Computed values

K₂CdSnBr₆ (space group R3) / AM05 / electron effective mass: 0.38 mₑ
HfCr₄Al₃ (space group P4/mmm) / DFT-PBEsol (remark: without LO-TO splitting) / highest phonon wavenumber at q = 0 (without LO–TO splitting): 320 cm⁻¹
Bi₄As₂O₃ (space group P3̄m1) / rVV10 / minimum optical phonon frequency ω_min at the Γ point (imaginary modes negative): -107.1 cm⁻¹
CrRh₃ (space group Pm3̄m) / LAK / magnetization M: 0.43 Bohr magnetons per atom
B₂NSb, 2D sheet, +1.5% biaxial strain in its plane / DFT-r2SCAN / minimum optical phonon frequency ω_min at the Γ point (imaginary modes negative): 135.8 cm⁻¹
GeIn₄STe₆ (space group P3̄m1), on the lattice of GeSb4STe6 / r2SCAN+rVV10 / DOS near EF (about ±0.4 eV): 0.237 states/eV per atom
HgMn2GeO6 (space group R3) / DFT-r2SCAN / magnetization M: 0.20 Bohr magnetons per atom
SbAl₃N₂P₂ (space group P3m1) / MACE-MPA-0 (machine-learned potential) / formation energy from the elements: -0.47 eV/atom
Fe₄Co₂PdNi (space group P4mm) / DFT-PBEsol / unit-cell edge length a: 2.671 Å / c lattice constant: 12.92 Å / ρ_calc: 9.126 g/cm3 / mean NN distance: 2.454 Å / shortest bond length from Fe to its first coordination sphere: 2.385 Å / maximum first-shell Fe–neighbour separation r_max: 3.012 Å
ZrIr7 (space group Fm-3m) / DFT-PBEsol / DOS near EF (about ±0.2 eV): 0.736 states/eV per atom
Ca₂MnSe₃ (space group Cmcm), no spin / DFT-PBEsol / total energy relative to the ferromagnetically initialized calculation: 1231 meV per Mn atom
CaMgGe (space group P-62m), +1.6% uniaxial strain along [0001] / SOGGA11 / calculated electronic band gap: 0.19 eV
Mg₂Zr₂Mn (space group I4/mmm), -1% uniaxial strain along [110] / vdW-DF / DOS near EF (about ±0.2 eV): 0.778 states/eV per atom
HfSnO4 (space group P-4m2), at 12 GPa / DFT-PBEsol / calculated minimum direct band gap: 2.326 eV
Sc₄AsSe₄ (space group C2/m), on the lattice of Sc4AsTe4 / DFT-r2SCAN / elastic-constant Debye temperature TD: 289.4 K
Pt₂NiAl₃ (space group P4/mmm) / DFT-r2SCAN / DOS near EF (about ±0.2 eV): 0.337 states/eV per atom
C₉H₄Cl₃IO (space group P1̄), at 3 GPa / r2SCAN+D3(BJ) / mh* (harmonic average over directions): 2.137 mₑ
Li₂BaCrO₄ (space group I4̄2m), spins up-down-up-down / DFT-HSE06 / magnetization M: 0.00 Bohr magnetons per atom
UCoGa (space group P6̄2m), +1.6% biaxial strain in the (0001) plane / TM / magnetization M: 0.46 Bohr magnetons per atom [experiment: unstrained UCoGa (P-62m): saturation moment per atom 0.2167 μB (spontaneous magnetization)]
Zr4GaSi (space group I422) / DFT-r2SCAN / unit-cell edge length a: 6.662 Å / c lattice constant: 5.375 Å / ρ_calc: 6.441 g/cm3 / mean NN distance: 2.799 Å / shortest bond length from Si to its first coordination sphere: 2.687 Å / maximum first-shell Si–neighbour separation r_max: 2.854 Å
HfCrRuAl (space group F4̄3m) / SevenNet-0 (machine-learned potential) / bulk modulus B0: 184 GPa
Rh₃In₄ (space group R3̄m) / DFT (LDA) / formation energy from the elements: -0.42 eV/atom
K4Co7O16 (space group P21) / PBEsol+SOC / maximum spin magnetic moment on a single atom: 2.454 μ_B / largest single-atom μ_orb (magnitude): 0.145 μ_B
C16H8S3 (space group P212121) / r2SCAN+rVV10 / mh* (harmonic average over directions): 4.306 mₑ